DFT results

When SnInAg₆ (space group P4/mmm, No. 123) (uniaxial strain ε = +1% along [001]) is calculated with PBEsol, the atomic volume is 18.0 Å³ per atom.
In experiments on unstrained Ag (Fm-3m), the volume is 17.05 Å³/atom (293 K, diffraction). When silver (space group C2/m, No. 12) (+1.2% biaxial strain parallel to (001)) is calculated with CHGNet 0.3.0 (machine-learned potential), the atomic volume is 18.1 Å³ per atom.